Computed values

Formula & Symmetry & Case & Functional & Result & experimental value \\
\hline
Be13Si3B6C2 & P-4m2, no. 115 & - & r2SCAN & rigidity modulus 195 GPa; elastic modulus (E) 425 GPa & - \\
beta-nickel(II) pyrophosphate & - & - & r²SCAN+U & bulk modulus B_0 150 GPa & - \\
Rh2S3 & R-3c & (01-12) surface & r2SCAN & E_vac − E_VBM 5.5 eV & - \\
TlZr3F13 & P-3m1 & - & HSE06 & calculated band-gap energy 6.0 eV & - \\
Mo2MnB4 (015) & Immm, no. 71 & - & r2SCAN & work function Φ 4.8 eV & - \\
La3CuSiS7 & P6_3, no. 173 & - & rev-vdW-DF2 & crystal density 4.57 g/cm^3 & - \\
BaZnTi2N4 & P6122 & - & r2SCAN & crystal density 4.39 g/cm^3; ΔE vs. competing phases 15 meV atom⁻¹; E_coh 5.28 eV per atom & - \\
La2MgS4 & I-42d, no. 122 & - & r²SCAN+rVV10 & crystal density 4.50 g/cm^3; E_coh 5.43 eV per atom & - \\
enargite-type copper selenophosphate & - & - & r2SCAN & volume 20 Å³ per atom & volume = 20.39 Å³/atom (diffraction) \\
Ba2LaTi3H3O6 & P-3m1, no. 164 & - & r2SCAN & crystal density 5.72 g/cm^3; ΔE vs. competing phases 90 meV atom⁻¹; E_coh 5.51 eV per atom; N(E_F) 0.33 per eV per atom & - \\
Ca3ScAlSb4 & R3c, no. 161 & spin-restricted & r2SCAN & volume 29 Å³ per atom & - \\
ZrSeS & P2/m, no. 10 & - & r²SCAN+rVV10 & volume 24 Å³ per atom & - \\
Mn7As3 & P63mc & - & r²SCAN+rVV10 & maximum magnetic moment on an individual atom 3.79 Bohr magnetons; J_s 0.00 T; magnitude of the spin polarization at the Fermi level 0.00 %; min(E_non-FM) − E_FM -56 meV per magnetic atom & - \\
BaGd2PdO5 & P4/mbm & - & r2SCAN & volume 14 Å³ per atom & volume = 14.25 Å³/atom (diffraction) \\
Zn2PN3 & P6_3mc, no. 186 & - & HSE06 & calculated minimum direct band gap 3.63 eV & - \\
Cd17Br32 & R-3 & - & r²SCAN+rVV10 & formation enthalpy -0.9 eV per atom & - \\